## trigonal YScBN$_3$ (space group P3m1, no. 156)
GGA-PBEsol results
ρ: 5.056 g cm⁻³
mean nearest-neighbour (NN) spacing: 2.128 Å
lattice parameter along the a axis: 3.117 Å
lattice parameter c: 7.286 Å
average nearest-neighbor distance at the 6-coordinate B site: 2.023 Å

## trigonal SrBi$_2$O$_6$ (space group P$\bar{3}$1m, no. 162), ε_[0001] = -1.5%, uniaxial
GGA-PBEsol results
atomic volume: 15.9 Å³/atom
measured: unstrained SrBi2O6 (P-31m): volume = 15.77 Å³/atom (diffraction)

## cubic Ti$_4$CN$_3$ (space group Pm$\bar{3}$m, no. 221), under 5 GPa pressure
GGA-PBEsol results
remark: without LO-TO splitting
highest Γ-point phonon frequency: 639 cm^-1

## cubic Ag$_3$Mo (space group Fm$\bar{3}$m, no. 225)
MACE-MPA-0 (machine-learned potential) results
remark: not the ground state
lowest optical-branch frequency at the BZ center (negative for an imaginary mode): 103.9 cm^-1

## Ga$_2$SeS, free-standing 2D crystal, under an in-plane biaxial strain of +1%
HSE06@PBE results
remark: doubtful
ionisation energy: 6.35 eV

## Ag6GaBi (space group Pmm2), -2.25% biaxial strain in the (001) plane
GGA-PBE results
atomic volume: 19.5 Å³/atom

## ZnTe, (001) biaxial strain, ε = -0.8%
GGA-PBEsol results
remark: doubtful
low-frequency dielectric constant: 11.4
measured: unstrained ZnTe (F-43m): static permittivity = 10.1 (300 K)

## monoclinic LiNbS$_3$ (space group C2/m, no. 12)
GGA-PBE results
m$_e$*: 0.52 m0

## NaFeNb2O6 (space group P4/mmm)
GGA-PBE results
atomic volume: 12.5 Å³/atom

## rhombohedral SrHfO$_3$ (space group R3m, no. 160)
GGA-PBEsol results
computed E$_g$: 3.72 eV
measured: SrHfO3 (cubic perovskite, Pm-3m): band gap = 6.1 eV

## cubic MoIrSi (space group F$\bar{4}$3m, no. 216)
r²SCAN results
remark: doubtful
average band velocity magnitude at E$_F$: 3.633 10⁵ m/s

## monoclinic Si$_3$GeC$_2$ (space group Cc, no. 9), (001) biaxial strain, ε = +2.4%
r²SCAN results
computed smallest valence-to-conduction band gap at the same k-point: 0.485 eV

## Pd2SnGe (space group Pmn21), -2% uniaxial strain along [100]
LDA results
computed E$_g$: 0.00 eV

## cubic LaAlO$_3$ (space group Pm$\bar{3}$m, no. 221)
SCAN results
remark: doubtful
hole eff. mass (directional harmonic avg.): 0.915 m0

## hexagonal RbNiCl$_3$ (space group P6$_3$/mmc, no. 194), ε_[0001] = +2%, uniaxial
PET-OMat-S+D3(BJ) (machine-learned potential) results
elastic strain energy: 1.618 meV atom⁻¹
axial stress under uniaxial loading (tensile positive): 1.072 GPa

## tetragonal Pb$_2$RuNbO$_6$ (space group P4/mbm, no. 127)
LDA results
remark: doubtful: it includes the strain energy of another functional's geometry
E$_f$: -1.87 eV/atom